Simulation summary

Nb3 S8 Ta1 in P2/m, no. 10 / SevenNet-0 (machine-learned potential) / lowest optical phonon frequency at Γ (imaginary shown as negative) -79.82 cm⁻¹
Cd1 Te2 Zn1 in R3m, no. 160, (0001) biaxial strain, ε = -1.5% / PBEsol / V/N 30 Å3/atom
Ga2 In2 S1 Se3 in P3m1, no. 156, +1.5% [11̄00] uniaxial strain / r2SCAN+D4 / V/N 26 Å3/atom
t-ZrO₂, -1.2% [001] uniaxial strain / RPBE (remark: without LO-TO splitting) / top zone-centre optical mode 615 cm⁻¹; vs lab value: unstrained ZrO2 (tetragonal, P42/nmc): highest zone-centre phonon 648 cm⁻¹ (powder, Raman spectroscopy)
Ge2 O6 Sn1 in C2, no. 5, (001) biaxial strain, ε = -1.2% / HSE06@PBE / calculated direct gap Eg,dir 4.528 eV
Hg1 S4 Zn3 in P3m1, no. 156, (0001) biaxial strain, ε∥ = +1.5%, ε⊥ = 0 / PW91 / mh* (harmonic average over directions) 0.379 m_e
CoF2 in P42/mnm, +1.6% biaxial strain in the (001) plane / r2SCAN+rVV10 / calculated energy band gap 1.6 eV
Cd1 O2 Pb1, freestanding sheet, isotropic in-plane strain of -2% / HSE03 / calculated energy band gap 2.2 eV
Ga1 In1 P2 in P3m1, no. 156, +1.6% [0001] uniaxial strain, lateral dimensions fixed / PET-OMat-S+D3(BJ) (machine-learned potential) / strain-induced change in total energy 2.790 meV atom⁻¹ / tension-positive uniaxial stress 2.380 GPa
Co1 Ge2 Pd3 Si2 in Pm, no. 6 / optB88-vdW / V/N 15 Å3/atom
Cu1 Ni1 in Pm3̄m, no. 221 / rSCAN / average band velocity magnitude at EF 2.215 10⁵ m/s / largest on-site spin moment 0.264 Bohr magnetons
ScInO3 in R32 / PBEsol / lattice parameter a 5.408 Å / lattice parameter c 14.47 Å / mass density 5.649 g/cc / mean nearest-neighbour (NN) spacing 2.096 Å